Compound & Space group & Case & Functional & Result & measured \\
\hline
Sc3Ga2AlN6 & Cm & at 12 GPa & DFT (r2SCAN) & lattice constant a 11.03 Å; lattice constant b 3.319 Å; lattice constant c 7.561 Å; density 4.639 g/cm³; mean distance to the nearest neighbour 1.936 Å; shortest distance from N to its first shell of neighbours 1.816 Å & - \\
Al$_8$Co$_3$KO$_{17}$ & R3m & - & PBE+U & lattice constant a 5.645 Å; lattice constant c 34.41 Å & - \\
Rh2O3(II)-type diindium trioxide & - & - & DFT-PBE & lattice constant a 8.086 Å; lattice constant b 5.593 Å; lattice constant c 5.685 Å; density 7.172 g/cm³; mean distance to the nearest neighbour 2.171 Å; shortest distance from In to its first shell of neighbours 2.165 Å & a = 7.929, b = 5.482, c = 5.59 Å (powder, on the paper's own axes); In2O3 (cubic, Ia-3): density = 7.18 g/cm³ (298 K) \\
Mo$_2$WTaSe$_8$ & Pmm2 & +2% biaxial strain parallel to (010) & PBE+D3(BJ) & lattice constant a 3.384 Å; lattice constant b 12.54 Å; lattice constant c 5.869 Å; density 7.926 g/cm³; mean distance to the nearest neighbour 2.554 Å; shortest distance from W to its first shell of neighbours 2.548 Å & - \\
K2NiF4-type barium orthoplumbate & - & at 5 gigapascals & DFT-PBE & lattice constant a 4.305 Å; lattice constant c 13.26 Å; density 7.376 g/cm³; mean distance to the nearest neighbour 2.268 Å; shortest distance from O to its first shell of neighbours 2.152 Å; longest distance from O to its first shell of neighbours 2.172 Å & Ba2PbO4 (I4/mmm) at ambient pressure: a = 4.305, c = 13.273 Å; Ba2PbO4 (tetragonal, I4/mmm) at ambient pressure: density = 7.34 g/cm³ \\
Ga$_2$InAlS$_6$ & R3 & +2.4% biaxial strain parallel to (0001) & DFT-PBEsol & lattice constant a 6.374 Å; lattice constant c 16.50 Å; density 4.065 g/cm³; mean distance to the nearest neighbour 2.445 Å; shortest distance from In to its first shell of neighbours 2.557 Å; longest distance from In to its first shell of neighbours 2.706 Å & - \\
schafarzikite-type MnSb$_2$O$_4$ & - & - & PBE+U & lattice constant a 8.875 Å; lattice constant c 6.143 Å & a = 8.711, c = 5.997 Å (300 K, neutron powder diffraction) \\
Nb$_2$Ta$_2$AsP$_3$ & C2 & +2% axial strain in the [100] direction & DFT (r2SCAN) & lattice constant a 4.849 Å; lattice constant b 11.40 Å; lattice constant c 4.752 Å; density 9.048 g/cm³; mean distance to the nearest neighbour 2.540 Å; shortest distance from P to its first shell of neighbours 2.529 Å & - \\
NiAlTa$_2$ & Pmm2 & at 8 gigapascals & DFT-PBEsol & lattice constant a 2.773 Å; lattice constant b 4.450 Å; lattice constant c 4.714 Å; density 12.78 g/cm³; mean distance to the nearest neighbour 2.660 Å; mean distance from the Ta site to its 12 nearest neighbours 2.747 Å & - \\
SnGeSe$_2$ & R$\bar{3}$m & - & DFT-PBE & lattice constant a 4.134 Å; lattice constant c 20.34 Å; density 5.781 g/cm³; mean distance to the nearest neighbour 2.894 Å; shortest distance from Sn to its first shell of neighbours 2.999 Å; longest distance from Sn to its first shell of neighbours 2.999 Å & - \\
Zn$_4$MgO$_5$ & Imm2 & - & DFT (r2SCAN) & lattice constant a 3.231 Å; lattice constant b 16.12 Å; lattice constant c 4.550 Å; density 5.126 g/cm³; mean distance to the nearest neighbour 1.969 Å; shortest distance from O to its first shell of neighbours 1.957 Å & - \\
cadmium monosulfide (CdS) & P3m1 & - & DFT (r2SCAN) & lattice constant a 4.162 Å; lattice constant c 33.95 Å; density 4.712 g/cm³; mean distance to the nearest neighbour 2.547 Å; shortest distance from S to its first shell of neighbours 2.546 Å; longest distance from S to its first shell of neighbours 2.549 Å & CdS (greenockite, hexagonal, P63mc): density = 4.82 g/cm³ \\